DFT results

With vdW-DF-cx, we obtain for Si₈C₇Ge (Pm, #6) (uniaxially strained by +2.4% along [001]) a density of states N(E) averaged over approximately EF ± 0.4 eV of 0.075 states/eV per atom. With MACE-MPA-0 (machine-learned potential), we obtain for HgSO₄ (F4̄3m, #216) an average volume per atom of 26.3 A^3/atom. In the lab, HgSO4 (Pmn21) shows a volume of 12.59 Å³/atom (diffraction). With r2SCAN, we obtain for CaTi₂O₅ (Cmcm, #63) a ΔEf of -3.33 eV per atom. Calculations on Sr₂BiFeO₆ (Fm3̄m, #225) with MACE-MPA-0 (machine-learned potential) (remark: not the ground state) yield a longitudinal sound speed in the polycrystalline material of 6.087 km/s, a transverse sound velocity vt of the polycrystalline aggregate of 3.279 km/s and a Debye temperature from elastic constants of 453.7 K. With PBE, we obtain for In₄PBi₃ (Amm2, #38) (uniaxially strained by +1% along [010]) a calculated energy gap of 0.00 eV. Calculations on rock salt PbSe (Fm3̄m, #225) with PBE yield an average volume per atom of 29.9 A^3/atom. When PbSe (Fm-3m) is measured, the volume is 28.45 Å³/atom (120 K, diffraction). With PET-OMAD-S (machine-learned potential), we obtain for WTiO₄ (Cmmm, #65) ((001) biaxial strain, ε = -0.75%) a strain energy per atom of 1.563 meV atom⁻¹ and a ⟨σ∥⟩ (tension positive) of -3.048 GPa. With r2SCAN, we obtain for MgZr (P6̄m2, #187) (remark: doubtful) an average electron speed at the Fermi level of 3.719 10⁵ m/s. With LAK, we obtain for MoReS₂Se₂ (Cm, #8) (ε_biax = +1.6% in the (100) plane, all other strains zero) a calculated energy gap of 0.00 eV. With PBE, we obtain for Al2PSb (P-4m2) (remark: without LO-TO splitting) an ω_max(Γ) of 371 1/cm. Calculations on L12 LuAl₃ (Pm3̄m, #221) (lattice fixed to that of LuGa₃) with PBEsol (remark: doubtful) yield an average electron speed at the Fermi level of 7.444 10⁵ m/s. Calculations on ZrSnS₄ (P2/m, #10) with rVV10 yield a lowest zone-center optical phonon frequency (negative if imaginary) of 32.01 1/cm. With PBE, we obtain for HfTiN₂ (P4/mmm, #123) a density of states N(E) averaged over approximately EF ± 0.2 eV of 0.399 states/eV per atom and an average electron speed at the Fermi level of 7.537 10⁵ m/s. With r2SCAN, we obtain for GaAl2BN4 (Pmm2) an effective mass of electrons of 0.34 m_e. With MS2, we obtain for TiSiO4 (P2/c) (at 16 GPa) an average volume per atom of 9.3 A^3/atom. With PBE, we obtain for CoMn (P6̄m2, #187) (remark: doubtful) a mass density of 9.089 g/cm3, an average distance from each atom to its closest neighbor of 2.434 Å, a lattice parameter along the a axis of 2.467 Å, a c-axis length of 3.948 Å and a mean distance d_avg of the 12 nearest atoms from the Mn site of 2.450 Å. Calculations on MnFe₄Co₃ (Pm, #6) (uniaxially strained by -1.5% along [001]) with PBEsol yield an average volume per atom of 11.0 A^3/atom. With PBE+U, we obtain for Li2CaVF8 (I-4) a highest spin moment of any atom of 1.040 Bohr magnetons. Calculations on InAl₃O₆ (Cm, #8) with PBE yield an effective mass of electrons of 0.34 m_e. With LDA, we obtain for PdCrO₂ (C2/m, #12) (uniaxially strained by +3% along [010]) a longest center-to-vertex distance in the Cr coordination polyhedron of 1.946 Å and an average lateral strain of -0.732 %. With rev-vdW-DF2, we obtain for CrSbI (P-6m2) (on the lattice of WSbI) a total magnetic moment per atom of 0.79 μB/atom. Calculations on NaLi₂CuS₂ (P6̄m2, #187) with PBEsol yield a ΔEf of -0.75 eV per atom. With PET-OMat-S+D3(BJ) (machine-learned potential), we obtain for Ti₂Sn₂S₇Se (P3m1, #156) (uniaxially strained by +1.6% along [11̄00]) an average volume per atom of 21.3 A^3/atom. Calculations on InGaP₂ (Cm, #8) (uniaxially strained by +1.5% along [100]) with PBE yield a calculated energy gap of 0.64 eV. Experiment gives unstrained InGaP2 (phase not stated) a band gap of 1.8 eV. With rVV10, we obtain for AlInAs₂ (P3̄m1, #164) an average volume per atom of 26.4 A^3/atom. Calculations on an ultrathin sheet of MoSeTe (+1.2% equibiaxial in-plane strain) with HSE06@PBE yield an ionization energy of 5.19 eV. Calculations on Cr2O3 (R-3c) (-1% biaxial strain in the (10-10) plane) with rigid-ion Morse (force field) yield a strain energy per atom of 2.446 meV atom⁻¹ and a ⟨σ∥⟩ (tension positive) of -4.010 GPa. With LDA, we obtain for MoReTe₄ (P6̄m2, #187) a density of states N(E) averaged over approximately EF ± 0.2 eV of 0.679 states/eV per atom and a highest spin moment of any atom of 0.033 Bohr magnetons. With MACE-MPA-0 (machine-learned potential), we obtain for cubic LaAlO₃ ((111) biaxial strain, ε = -1.2%) an average volume per atom of 10.9 A^3/atom. In the lab, unstrained LaAlO3 (Pm-3m) shows a volume of 11.11 Å³/atom (diffraction). With PBEsol, we obtain for LaYCo4Au4As4 (Pm) (+1% uniaxial strain along [100]) a density of states N(E) averaged over approximately EF ± 0.4 eV of 0.757 states/eV per atom, a spin polarisation near the Fermi level of -17.20 %, a highest spin moment of any atom of 0.533 Bohr magnetons, a strain energy per atom of 0.471 meV atom⁻¹ and a uniaxial stress (tension positive) of 0.970 GPa. Calculations on 4H diamond (C) (P6₃/mmc, #194) with PBEsol yield an average volume per atom of 5.7 A^3/atom. Experiment gives C (Fd-3m) a volume of 5.67 Å³/atom (323 K, diffraction). With rev-vdW-DF2, we obtain for ZrHfO₄ (P4̄m2, #115) an average volume per atom of 11.1 A^3/atom.